r2SCAN gives FeNi5 (C2/m) a density ρ of 9.01 g cm⁻³, a formation energy with respect to competing phases of 41 meV atom⁻¹, a cohesive energy per atom of 4.70 eV per atom and a total DOS at the Fermi energy of 0.87 per eV per atom. r2SCAN predicts that TiNbSbO6 (Pna21) has an EST (electron) of 0.29 eV and an electron polaron level below the CBM of 0.79 eV. r2SCAN+rVV10 predicts that SbN (P3m1) has a density ρ of 6.13 g cm⁻³ and a cohesive energy per atom of 3.20 eV per atom. r2SCAN+rVV10 gives SiC6P2H18Cl4(10-1) (P21/c) a surface energy σ of 0.1 J m-2. HSE06 predicts that KSn(SO4)F (P-1) has a calculated Eg^dir of 5.00 eV and a calculated fundamental gap including spin–orbit effects of 4.77 eV. r2SCAN gives Fe8Al (I4/mmm) a cell volume per atom of 12 Å3/atom. r2SCAN predicts that NdSbSe(100) (Pnma) has a surface energy σ of 0.6 J m-2. r2SCAN+rVV10 predicts that Nd7Se8(100) (Fm-3m) has a surface energy σ of 0.7 J m-2. HSE06 gives Hf3GeO8 (I-42m) a smallest HSE06 direct gap between the first and second conduction bands near the band edge (up to 5 eV) of 0.01 eV. PBEsol gives In2GeSe (I-42d) a net spin moment of 0.0 μ_B/atom. a hybrid's calculation of manganese's light (HSE06 ΔSCF on r2SCAN+U's structure, scaled to measurement) gives SrZnO2 (Pnma) a Mn²⁺ emission energy of 2.144 eV. r2SCAN gives an interstitial nitrogen atom (N_i) in Pt2Te (P63/mmc) (remark: sensitive to the k-mesh) a N–host binding energy for a single guest atom of -2.74 eV. HSE06 gives Cs24Cr7O25(TeO3) (P1) a calculated band-gap energy of 2.8 eV. r2SCAN+rVV10 predicts that Sc3CuO (R-3c) has a net spin moment of 0.0 μ_B/atom. r2SCAN+rVV10 predicts that antiperovskite Sr3GeO (Pnma) has a density ρ of 4.59 g cm⁻³, a formation energy with respect to competing phases of -22 meV atom⁻¹ and a cohesive energy per atom of 4.19 eV per atom. r2SCAN gives Ti3ReRh2 (P4/mmm) a cell volume per atom of 15 Å3/atom. r2SCAN gives Sc2AlHf2N3 (P63/mmc) (remark: the magnetic order is undecided) a net spin moment of 0.1 μ_B/atom. r2SCAN+D4 predicts that HgZn2Se3 (Cc) has a bulk elastic modulus of 62 GPa. r2SCAN+U gives Ca3V2O8(11-2) (C2/m) an E_ads(H) on an anion of -0.07 eV. r2SCAN predicts that the (111) surface of TaNi2Ru (P4/mmm) has a surface energy σ of 2.6 J m-2. scattering in proportion to the density of states in r2SCAN with spin-orbit coupling gives half-Heusler HfNiSn (F-43m) (temperature: 300, doping: 20) an n-type Seebeck coefficient S (n = 10²⁰ cm⁻³, T = 300 K, scattering rate ∝ DOS) of -129 uV/K and a Seebeck coefficient α at room temperature for 10²⁰ cm⁻³ hole doping with relaxation time τ ∝ 1/DOS of 109 uV/K. HSE06 gives Zn2Ga2O5 (R3m) a calculated Eg^dir of 3.00 eV and a calculated fundamental gap including spin–orbit effects of 2.99 eV. r2SCAN gives Rh2In (Pnma) a minimum anti-site pair energy of 0.36 eV. r2SCAN gives HfSiO4 (F-43m) a net spin moment of 0.0 μ_B/atom. HSE06 gives GdY3Te4I4 (Cmm2) a calculated band-gap energy of 2.1 eV. r2SCAN predicts that Zr2O(0001) (P312) has an Ead of O using r²SCAN of -3.76 eV. r2SCAN+U predicts that Ni2TiO4(100) (Fd-3m) has a surface energy σ of 1.6 J m-2. r2SCAN gives Sc6TeSe5 (P-6m2) a density ρ of 5.18 g cm⁻³, a formation energy with respect to competing phases of 27 meV atom⁻¹, a cohesive energy per atom of 4.99 eV per atom and a total DOS at the Fermi energy of 0.54 per eV per atom. r2SCAN predicts that the (010) surface of Ba2Ru7O18 (P-1) has an E_ads(H) on an anion of -1.36 eV. r2SCAN predicts that a dilute Sn solute in HfTiN2 (R-3m) has a solution energy of Sn relative to its pure element of 4.46 eV, a tin solution energy E_sol at saturation of 4.46 eV and a ΔV per Sn atom of 7.0 Å3. r2SCAN+U predicts that Fe13O15(102) (P-1) has an E_ads(CO) on a metal or metalloid ion of -0.57 eV. r2SCAN+rVV10 gives Ge2SiSe6 (I-42d) a net spin moment of 0.0 μ_B/atom.